Simulation summary

B3BiAsSb (space group P3m1, No. 156), (11-20) slab, 5.5 Å film by PET-OMat-S (machine-learned potential) → surface energy per unit area 0.89 J m-2
AlN, Ge_Al center in a sheet, 1 in 16 by HSE06 → calculated E_LUMO − E_HOMO 0.000 eV
AlB2-type ZrB2, (11-20) slab, 4.7 Å film by PET-MAD-S 1.6 (machine-learned potential) → surface energy per unit area 3.35 J m-2
Zn3Hg2S5 (space group Cm, No. 8) by PBE0@PBE → calculated largest gap near EF 1.968 eV, calculated E_LUMO − E_HOMO 1.968 eV
HgRu2Si (space group P4/mmm, No. 123) by PBE → Debye temperature from elastic constants 355.6 K
GeCSi6 (space group Pm, No. 6) by PBE (remark: doubtful: it includes the strain energy of another functional's geometry) → ΔH_mix relative to GeSi3 (R3m) and CSi3 (R3m) 49.87 meV atom⁻¹
cubic Ag2O (space group Pn-3m), (111) surface, 5.4 Å film by PBEsol → electron affinity χ 4.66 eV
scacchite (MnCl2) (space group R-3m), sheet, 3 layers by rev-vdW-DF2 (remark: not the ground state) → electron affinity χ 4.95 eV
TlAgTe (space group Pnma, No. 62), (010) slab, 9.9 Å film by PBE (remark: doubtful: the cells may differ in a second way, such as a distortion that only some of them made, so their differences needn't come from the stated change) → calculated band gap 1.23 eV
BiLa4Sb3 (space group Pm-3m, No. 221), Te_Bi center, 1 in 4 by MACE-MPA-0 (machine-learned potential) → energy of substitution -1.56 eV
Cr4FeCoB4 (space group P4/m) by SevenNet-l3i5 (machine-learned potential) → single-crystal elastic constant C44 200.3 GPa, largest normal-mode wavenumber at the simulation cell's Brillouin-zone center 628.7 cm-1, νH 0.312, longitudinal wave velocity of the polycrystalline aggregate 8.386 km s⁻¹, transverse sound velocity vt of the polycrystalline aggregate 4.386 km s⁻¹, Debye temperature from elastic constants 705.1 K
FeMnVTi (space group P4mm, No. 99), (110) slab, 6.1 Å film by PBE (remark: doubtful) → E_vac − EF 4.55 eV
GaPO4 (space group I-4), (100) surface, 7.4 Å film by r²SCAN (remark: doubtful: it includes the strain energy of another functional's geometry) → surface energy per unit area 1.03 J m-2
cubic MoLiCsO4, Mg_Li center, 1 in 4 by revPBE → maximum atom-resolved spin moment 0.168 μB
C40 NbSi2 (space group P6422, No. 181) by RPBE → DOS near EF (about ±0.2 eV) 0.367 states/eV per atom
RbSbF6 (space group R-3, No. 148), (11-20) slab, 3.9 Å film by PBEsol → electron affinity χ 3.90 eV
pyrite-type CdSe2, (001) slab, 13.5 Å film by r²SCAN → valence band maximum below the vacuum level 5.24 eV
AuLi3S2 (space group Ibam, No. 72), (010) slab, 11.2 Å film by GLLB-SC → calculated lowest direct bandgap 4.499 eV
GeSb2Se2Te2 (space group R3m), sheet, 2 layers by PBEsol (remark: doubtful) → E_vac − EF 5.74 eV
Pb6SSe3Te2 (space group P3m1, No. 156) by PBEsol → lattice constant a 4.370 Å, lattice parameter c 21.42 Å
TiGeO4 (space group I41/a) by HSE06 → calculated band gap 4.26 eV
NiIrGeSi (space group Pmc21, No. 26), (010) slab, 17.8 Å film by rev-vdW-DF2 → E_vac − EF 5.05 eV
TaMoCN (space group P3m1), (11-20) surface, 8.8 Å film by PBE → E_vac − EF 3.93 eV
Al4As3Sb (space group R3m, No. 160) by PET-MAD-S 1.6+D3(BJ) (machine-learned potential) → formation energy from the elements -0.47 eV atom⁻¹
PbBaSO6 (space group F-43m, No. 216) by r²SCAN+rVV10 (remark: doubtful: the average over energy may be far from the value at the Fermi level itself, and can even change the other way) → DOS near EF (about ±0.4 eV) 0.798 states/eV per atom
Zn6Cd2S7Se (space group P3m1, No. 156), v_Cd (q = 0) center (next to 3 S and 1 Se), 48-atom cell by PBEsol (remark: doubtful: the moment doesn't fit the electron count, so bands are partly filled on this k-mesh) → net magnetic moment of the simulation cell (spin only) 0.737 μB, maximum atom-resolved spin moment 0.062 μB
TiO2 (space group P6222, No. 180) by r²SCAN → atomic volume 19.8 Å^3/atom; vs observed: TiO2 (P42/mnm): volume 10.41 Å³/atom (diffraction)
PbZrBa2O6 (space group P4/mmm, No. 123) by mBJ (remark: doubtful) → orientationally averaged effective hole mass (harmonic average) 0.686 m0
fcc Pd by PBEsol → DOS near EF (about ±0.2 eV) 2.261 states/eV per atom, mean carrier speed at the Fermi energy 2.778 10⁵ m/s
MgS (space group P3m1, No. 156), S_Mg (q = 0) center (site 7 of 8), 64-atom cell, Mg-rich by SevenNet-0 (machine-learned potential) → E_f 7.46 eV
MgCd5S5Se (space group P31m, No. 157), (10-10) slab, 12.4 Å film by r²SCAN → valence band maximum below the vacuum level 6.37 eV
ZrTaWMoAl12 (space group Pmm2) by AM05 (remark: doubtful: it includes the strain energy of another functional's geometry) → ΔH_mix relative to Ta2WMoAl12 (Pmmm) and Zr2WMoAl12 (Pmmm) -6.476 meV atom⁻¹